Calculated properties

LiBaSb (space group P-6m2) was studied in r²SCAN, where its volume equals 32.3 Å³ per atom. As measured, LiBaSb (P63/mmc) has a volume of 31.22 Å³/atom (293 K, diffraction).
Within HSE, ordered CdS0.2Se0.8 (space group R3m) is found to have an electron effective mass of 0.12 electron masses.
Within HISS, ScSi2 (space group P2_1/m) is found to have a volume of 16.6 Å³ per atom. In experiments on ScSi2 (P6/mmm), the volume is 15.02 Å³/atom (diffraction).
Within GGA-PBEsol, Sr2CuO2F (space group R-3m) (remark: without LO-TO splitting) is found to have a highest zone-center phonon of 650 cm⁻¹.
YInAl2N4 (space group I-4) (+4.5% biaxial strain in the (001) plane, other dimensions held) was studied in GGA-PBEsol (remark: without LO-TO splitting), where its highest zone-center phonon equals 592 cm⁻¹.
Within GGA-PBEsol, rock-salt NaBr (space group Fm-3m) (-2% uniaxial strain along [110]) is found to have an electron effective mass of 0.31 electron masses.
Ca2GaPd3 (space group R-3m) was studied in GGA-PBEsol (remark: without LO-TO splitting), where its highest zone-center phonon equals 247 cm⁻¹.
SiTi (space group Fm-3m) was studied in r²SCAN, where its volume equals 16.5 Å³ per atom.
Ge2Pb (space group Cm) was studied in r²SCAN, where its lattice constant a equals 7.512 Å, its lattice constant b equals 12.98 Å, its lattice constant c equals 4.288 Å, its density equals 6.816 g/cm³, its mean distance to the nearest neighbour equals 2.562 Å and its mean distance from Pb to its 4 nearest neighbours equals 2.729 Å.
Within HSE, ordered BaSe0.25Te0.75 (space group Pmmm) (-2.4% biaxial strain in the (001) plane) is found to have a calculated smallest direct gap of 2.231 eV.
ordered In0.75Ga0.25Sb0.25As0.75 (space group Amm2) was studied in GGA-PBEsol (remark: without LO-TO splitting), where its highest zone-center phonon equals 231 cm⁻¹.
Within GGA-PBEsol, CaCl2Cs2I2 (space group I4/mmm) is found to have a static dielectric constant of 6.8.
Mo4PdSi5 (space group P4/mmm) was studied in HSE, where its formation energy equals -0.14 eV per atom.
Within r²SCAN, Pd3Pt (space group Cmmm) is found to have a density of states within about 0.2 eV of the Fermi level of 1.941 states/eV per atom, a mean Fermi velocity of 2.706 10⁵ m/s, a shear modulus (Hill average) of 50.64 GPa, a Young's modulus (Hill average) of 140.6 GPa, a Poisson's ratio (Hill average) of 0.388 and a longitudinal speed of sound in a polycrystal of 4.410 km/s.
Within GGA-PBEsol, Be2Ta3 (space group P4/mbm) is found to have a bulk modulus of 196 GPa.
Within GGA-PBEsol, D03 Fe3Si (-2.4% uniaxial strain along [001]) (remark: without LO-TO splitting) is found to have a highest zone-center phonon of 356 cm⁻¹.
MgAgSn (space group F-43m) was studied in GGA-PBEsol, where its lowest optical phonon at the zone centre (negative if imaginary) equals 140.5 cm⁻¹, its electron-phonon coupling constant λ equals 0.301 and its electrons' mean free path at 300 K equals 16.90 nm.
Within HSE, In2Te (space group R-3m) (at 2 GPa) is found to have a volume of 29.2 Å³ per atom.
AuCa2Pd (space group Fm-3m) (-1% biaxial strain in the (110) plane) was studied in MS2, where its volume equals 22.4 Å³ per atom.
ordered Ga0.25Al0.75P0.25As0.75 (space group P3m1) was studied in r²SCAN, where its formation energy equals -0.60 eV per atom.
C4GeMoW2 (space group P3m1) (-1% biaxial strain in the (11-20) plane) was studied in PET-OMat-S (machine-learned potential), where its volume equals 12.7 Å³ per atom.
Cd3Ni2 (space group P-3m1) was studied in HSE03, where its volume equals 17.6 Å³ per atom.
AsMgNi2P (space group Fmm2) was studied in HSE12, where its density of states within about 0.4 eV of the Fermi level equals 0.278 states/eV per atom.
Within evGW0@r2SCAN, As3Ga2In4P3 (space group P3m1) (at 1 GPa) is found to have a calculated band gap of 0.93 eV.